Computed values

Formula, Symmetry, Case, Method, Remark, Result, experimental value
RbNa₂Li₃P₂, "R3̄m, No. 166", -, PBEsol+D3, -, harmonic mean of the directional hole effective masses 0.730 m₀, -
FeAu₂In, "Pmmm, No. 47", -, r²SCAN, -, DOS within ~0.4 eV of E_F 0.506 states/eV per atom; highest Γ-point phonon frequency of the simulation cell 166.5 cm-1; maximum local spin moment 3.080 Bohr magnetons; orbital contribution to the magnetic moment of the most magnetic element 0.048 Bohr magnetons, -
PbSn₃TeSe₃, "Amm2, No. 38", -, PBEsol, -, mean atomic volume 28 Å^3/atom, -
CuInS₂, "Aem2, No. 39", -, AK13, -, calculated bandgap 0.2 eV, CuInS2 (I-42d): band gap 1.56 eV
MgCd₂HgS₄, "I4̄2m, No. 121", -, PBEsol, -, m_e* 0.14 m₀, -
Zn₅S₂SeTe₂, "C2/m, No. 12", -, PBEsol, -, mean atomic volume 19 Å^3/atom, -
Pb₄Sn₂STe₅, "P3m1, No. 156", -, r²SCAN, -, mean atomic volume 33 Å^3/atom, -
double perovskite NaLa₂TaO₆, -, shear strain of +1.5% between the [010] and [001] directions, HSE06, -, average nearest-neighbor distance 2.097 Å; shortest O–neighbor distance in the first coordination shell 1.976 Å; maximum distance from O to its first-shell neighbors 2.001 Å, -
Gd2Pd6In, P-3m1, -1.5% uniaxial strain along [0001], r²SCAN, -, calculated bandgap 0.0 eV, -
IrCo5, P-62m, +2.4% shear strain between [1-100] and [0001], r²SCAN, -, magnetic moment 1.6 μB per atom, -
Ca₂PdCuP₂, "P6̄m2, No. 187", (0001) in-plane biaxial strain of +2%, LDA, -, mean atomic volume 19 Å^3/atom, -
P4Se3, R-3m, -, HSE06, -, calculated bandgap 0.0 eV, -
ZrV₂S, "Cmcm, No. 63", in the ZrTi₂S lattice, PBEsol, -, Debye temperature derived from elastic moduli 479.6 K, -
Ba7FeBi2O2, I4/mmm, -, r²SCAN, doubtful, magnetic moment 0.4 μB per atom, -
InBi, "P4/nmm, No. 129", -, r²SCAN, -, mean atomic volume 32 Å^3/atom, volume 29.88 Å³/atom (diffraction)
Pt₂Pb₃Se₃Te₂, "R3̄m, No. 166", -, r2SCAN-L, doubtful: it includes the strain energy of another functional's geometry, formation energy -0.2 eV atom⁻¹, -
LiYNiSn, "F4̄3m, No. 216", -, MS0, -, formation energy -0.6 eV atom⁻¹, -
Ba₄Pt₂AuZn, "P6̄m2, No. 187", (112̄0) in-plane biaxial strain of +2.4%, PBEsol, -, DOS within ~0.2 eV of E_F 0.742 states/eV per atom, -
Ba₂Zn₂PSbO, "Cm, No. 8", -, r²SCAN, -, calculated bandgap 0.7 eV, -
IrGe, "Pnma, No. 62", P = 12 GPa, r²SCAN, -, maximum distance from Ge to its first-shell neighbors 2.542 Å; dilatation ΔV/V -5.910 %, -
CrPd₅Cu₂, "I4/mmm, No. 139", -, LDA, not the ground state, DOS within ~0.2 eV of E_F 1.104 states/eV per atom; spin polarization ratio near the Fermi energy 45.41 %; maximum local spin moment 2.785 Bohr magnetons, -
L12 Pt₃Ag, "Pm3̄m, No. 221", -, PBEsol, -, mean atomic volume 15 Å^3/atom, volume 14.83 Å³/atom (diffraction)
NaBrF₆, "R3̄m, No. 166", -, TASK, doubtful, m_e* 2.22 m₀, -
KTlBr₂, "R3̄m, No. 166", -, SOGGA11-X, -, lowest optical-branch frequency at the BZ center (negative for an imaginary mode) 41.49 cm-1, -
HoAl₂, "Fd3̄m, No. 227", -, SCAN+rVV10, "not the ground state; doubtful: the cells may differ in a second way, such as a distortion that only some of them made, so their differences needn't come from the stated change", magnetic moment 1.3 μB per atom, "saturation moment per atom 3.05 μB (single crystal, 2 K, magnetization)"
C₁₄H₂₄Sn₂, "C2/m, No. 12", -, LDA, -, calculated minimum vertical band gap 4.330 eV, -
Li₂CdGeS₃Se, "Cm, No. 8", -, HSEsol, -, m_e* 0.24 m₀, -
LiCrSe₂, "P3̄m1, No. 164", -, TPSS, -, maximum local spin moment 3.000 Bohr magnetons, -
MgAlBr₆, "Fm3̄m, No. 225", -, rSCAN, -, DOS within ~0.2 eV of E_F 0.733 states/eV per atom, -
GeS₂, "P4₂/nmc, No. 137", "uniaxially strained by +3% along [001], zero transverse strain", r2SCAN0, -, calculated minimum vertical band gap 3.613 eV, -
Ge₃NbO₈, "Cmmm, No. 65", -, LDA, -, formation energy -1.8 eV atom⁻¹, -
In₈Al₂As₈BiSb, "Pm, No. 6", -, PET-MAD-S 1.6 (machine-learned potential), -, formation energy -0.3 eV atom⁻¹, -